When monoclinic ordered Si₀.₅Ge₂.₅N₄ in Pm (+1.5% uniaxial strain along [001], other dimensions held) is calculated with PET-OMat-S (machine-learned potential), the energy difference ΔE with respect to the unstrained lattice is 2.527 meV atom⁻¹ and the uniaxial stress (tension positive) is 4.368 GPa.

We ran CHGNet 0.3.0+D3(BJ) (machine-learned potential) on zinc-blende gallium(III) antimonide (-3% biaxial strain in the (111) plane) and found that its lowest zone-centre optic mode frequency (negative when imaginary) is 133.9 cm^-1.

When B2 BeCo is calculated with PBE, the density of states N(E) averaged over approximately EF ± 0.2 eV is 0.969 states/eV per atom, the average electron speed at the Fermi level is 3.421 10⁵ m/s, the spin polarisation near the Fermi level is -51.97 % and the largest single-site spin moment (m_max) is 0.371 μB.

We ran PET-OMAD-S (machine-learned potential) on AlSc4InN6 in C2/m and found that its atomic volume is 11 Å^3/atom.

We ran r2SCAN on half-Heusler ThPtSn and found that its mass per unit volume is 11.54 g/cm³, its mean nearest-neighbour distance is 2.943 Å, its lattice parameter a is 6.797 Å and its average distance from the Pt site to its 8 nearest neighbors is 2.943 Å. Experimentally, it has a = 6.736 Å.

We ran PBE on Rb2PdC2 in P-3m1 and found that its calculated Eg^dir is 1.496 eV. Measurements on it find a smallest direct gap of 2.77 eV (powder, diffuse reflectance).

We ran PET-OMat-S (machine-learned potential) on GaNbCS in R3m and found that its compression modulus is 98 GPa.

When hexagonal CaFCl in P6₃/mmc (+2% biaxial strain in the (11-20) plane, other dimensions held) is calculated with PBE+D3(BJ), the energy difference ΔE with respect to the unstrained lattice is 4.948 meV atom⁻¹ and the avg. in-plane stress (+ = tension) is 2.048 GPa.

When wurtzite zinc telluride is calculated with MACE-MPA-0+D3(BJ) (machine-learned potential), the lowest zone-centre optic mode frequency (negative when imaginary) is 36.69 cm^-1.

We ran LDA on zincite (zinc(II) oxide) (+1.5% uniaxial strain along [0001]) and found that its atomic volume is 11 Å^3/atom. Experimentally, unstrained ZnO (P63mc) has a volume of 11.90 Å³/atom (293 K, diffraction).

When trigonal aluminum scandium nitride (Al₂ScN₃) in P3m1 (+4.5% uniaxial strain along [1-100]) is calculated with vdW-DF2, the electron band mass is 0.77 m_0.

We ran GW (G0W0@PBE) on tetragonal ordered BaZr₀.₅Ti₀.₅O₃ in P4mm (started as Cm) and found that its calculated VBM–CBM gap is 3.9 eV. When BaZr0.5Ti0.5O3 (alloy, Pm-3m) is measured, the band gap is 3.3 eV (diffuse reflectance).

When hexagonal SiPb in P6₃/mmc is calculated with PBEsol (remark: doubtful), the average electron speed at the Fermi level is 8.731 10⁵ m/s.

We ran LDA on trigonal tungsten titanium nitride (WTiN₂) in P3m1 (on the lattice of WMoN2) and found that its total density of states (TDOS) at EF is 0.525 states/eV per atom.

We ran HSE06@PBE on hexagonal Be₂InN₂Cl in P-6m2 and found that its calculated Eg^dir is 2.018 eV.

We ran PBEsol on tetragonal intermetallic K₅Sr₂Bi₃ in I4/mmm and found that its atomic volume is 43 Å^3/atom.

We ran PBE+D3(BJ) on monoclinic InBNAs in Cm and found that its calculated VBM–CBM gap is 0.0 eV.

We ran PW91 on cubic lanthanum antimonide (La₄Sb₃) in I-43d and found that its calculated VBM–CBM gap is 0.0 eV. Experimentally, La4Sb3 (I-43d) has a band gap of 0 eV (anti-Th3P4 type, a metal, no gap).

When Cr2O3 in R-3c (+2.25% uniaxial strain along [11-20], other dimensions held) is calculated with PBEsol, the magnetic moment per atom is 0.0 μ_B/atom.

We ran PBE on hexagonal intermetallic MgBa₆Sc in P-6m2 (on the lattice of NaBa6Sc) and found that its mean nearest-neighbour distance is 4.102 Å and its average distance from the Mg site to its 12 nearest neighbors is 4.196 Å.

When hexagonal niobium carbide (Nb₃C₂) in P6₃/mmc (on the lattice of Zr3C2) is calculated with PBEsol, the density of states N(E) averaged over approximately EF ± 0.2 eV is 0.937 states/eV per atom.

We ran PBE on tetragonal NbAs (niobium monoarsenide) in I4₁md (remark: doubtful: the k-mesh, or the interpolation on it, may be too coarse) and found that its lowest zone-centre optic mode frequency (negative when imaginary) is 142.7 cm^-1.

When InCu7O4 in P2/m is calculated with MACE-MPA-0+D3(BJ) (machine-learned potential), the formation energy is -0.4 eV atom⁻¹.

We ran PET-OMat-S (machine-learned potential) on orthorhombic ordered Sc₀.₅Ga₀.₅N in Pmc2₁ and found that its atomic volume is 13 Å^3/atom.